{"formula": "Sr₂PrSbO₆(210) surface", "sg": "Fm3̄m, cubic", "xc": "DFT-r2SCAN", "remark": "4f levels left out", "ionization potential [eV]": 4.14}
{"formula": "LaMo5O8", "sg": "P21/c", "xc": "DFT-HSE06", "computed least direct gap [eV]": 0.49}
{"formula": "chalcopyrite silver aluminum ditelluride", "xc": "r²SCAN+rVV10, Reuss's bound at 300 K", "Reuss bulk modulus at 300 K by r2SCAN [GPa]": 48.4}
{"formula": "Mg-Hf-Ir compound Mg₃HfIr₄", "sg": "P4/mmm, tetragonal", "xc": "DFT-r2SCAN", "net moment [μB per atom]": 0.00}
{"formula": "Fe-Ir compound Fe₄Ir", "sg": "I4/m, tetragonal", "xc": "r²SCAN+rVV10", "width of the hyperbolic range of photon energy [eV]": 0.00, "chroma C*": 3, "lightness L*": 79, "redness a*": 1, "yellowness b*": 3, "least plasma energy over polarisations [eV]": 4.73}
{"formula": "lanthanum copper selenide LaCuSe₂", "sg": "P2₁/c, monoclinic", "xc": "DFT-r2SCAN", "lattice thermal conductivity in its best direction at 300 K by the Boltzmann equation in r2SCAN [W/(m K)]": 1.42, "rise in the lattice thermal conductivity in r2SCAN at 300 K with one isotope of each element [%]": 0.21}
{"formula": "SnV2O7", "sg": "Pa-3", "xc": "DFT-HSE06", "energy of formation [eV per atom]": -2.19}
{"formula": "cesium neodymium cadmium telluride CsNdCdTe₃", "sg": "Cmcm, orthorhombic", "case": "(010) slab", "xc": "r²SCAN+rVV10", "remark": "4f levels left out", "ionization potential [eV]": 3.09}
{"formula": "Mg₂PbSiAs₄", "sg": "I4̄, tetragonal", "xc": "Boltzmann equation in r²SCAN+rVV10", "share of the lattice thermal conductivity that is tunnelling between modes at 300 K by the Boltzmann equation in r2SCAN [%]": 0.64, "ratio of the best direction's lattice thermal conductivity to the worst's at 300 K by the Boltzmann equation in r2SCAN": 1.17, "lattice thermal conductivity in its worst direction at 300 K by the Boltzmann equation in r2SCAN [W/(m K)]": 7.48, "mean width of the phonons, as a share of their frequency, at 300 K by the Boltzmann equation in r2SCAN [%]": 0.79, "mean lattice thermal conductivity in r2SCAN with dispersion forces at 300 K [W/(m K)]": 8.3}
{"formula": "InSb2Se3", "sg": "C2/m", "xc": "DFT-HSE06", "computed least direct gap [eV]": 0.61, "computed band gap with spin-orbit coupling [eV]": 0.43, "density [g/cm³]": 5.40, "energy above competing phases [meV/atom]": 153}
{"formula": "Ho2O3", "sg": "Ia-3", "xc": "r²SCAN+rVV10", "volume [Å³ per atom]": 14.4, "measured": "volume 14.91 Å³/atom (diffraction)"}
{"formula": "cesium copper oxide CsCu₃O₂", "sg": "P3̄m1, trigonal", "xc": "r²SCAN+U", "bulk modulus [GPa]": 22}
{"formula": "hafnium zirconium oxide Hf₃ZrO", "sg": "Cm, monoclinic", "xc": "DFT-r2SCAN", "bulk modulus [GPa]": 139}
{"formula": "Zn₂PI(101) surface", "sg": "I4̄2d, tetragonal", "xc": "DFT-r2SCAN", "surface energy [J/m²]": 0.35}
{"formula": "Cd3BeS4", "sg": "I-42m", "xc": "PBEsol, with HSE06's band energies", "weighted hole mobility, the mobility times the density-of-states mass to the power 3/2 [cm²/(V s)]": 35, "hole mobility in the basal plane, where the crystal is tetragonal, trigonal or hexagonal [cm²/(V s)]": 34}
{"formula": "C14 TiZn₂(202̄3) surface", "sg": "P6₃/mmc, hexagonal", "xc": "DFT-r2SCAN", "surface energy [J/m²]": 1.85}
{"formula": "Er2Cu2Pb", "sg": "Cmmm", "xc": "DFT-r2SCAN", "remark": "4f moments left out", "net moment [μB per atom]": 0.00}
{"formula": "strontium zirconium oxide Sr₆ZrO₈", "sg": "Fm3̄m, cubic", "xc": "Boltzmann equation in the hybrid HSE06", "share of the lattice thermal conductivity that is tunnelling between modes at 600 K by the Boltzmann equation in HSE06 [%]": 20.26, "ratio of the best direction's lattice thermal conductivity to the worst's at 600 K by the Boltzmann equation in HSE06": 1.00, "lattice thermal conductivity in its worst direction at 600 K by the Boltzmann equation in HSE06 [W/(m K)]": 2.34, "mean width of the phonons, as a share of their frequency, at 600 K by the Boltzmann equation in HSE06 [%]": 6.46, "mean lattice thermal conductivity in HSE06 at 600 K [W/(m K)]": 2.34}
{"formula": "yttrium chromate(V) (YCrO₄)", "sg": "I4₁/amd, tetragonal", "xc": "r²SCAN+U", "net moment [μB per atom]": 0.17}
{"formula": "scandium indium sulfide Sc₈InS₄", "sg": "I4/m, tetragonal", "xc": "DFT-r2SCAN", "resistivity at 300 K of a square wire 8 nm wide in r2SCAN [μΩ cm]": 45.2}
{"formula": "Mn-Pd-Cu compound Mn₂Pd₆Cu", "sg": "P4₂/mnm, tetragonal", "case": "(301) slab", "xc": "r²SCAN+rVV10", "surface energy [J/m²]": 1.84}
{"formula": "GeSi₂O₆", "sg": "C2, monoclinic", "xc": "DFT-r2SCAN", "net moment [μB per atom]": 0.00}
{"formula": "Zn3Te2Se", "sg": "Cc", "xc": "r²SCAN+rVV10", "bulk modulus [GPa]": 57}
{"formula": "SnW2O8", "sg": "P2/c", "xc": "DFT-HSE06", "computed band gap [eV]": 4.35}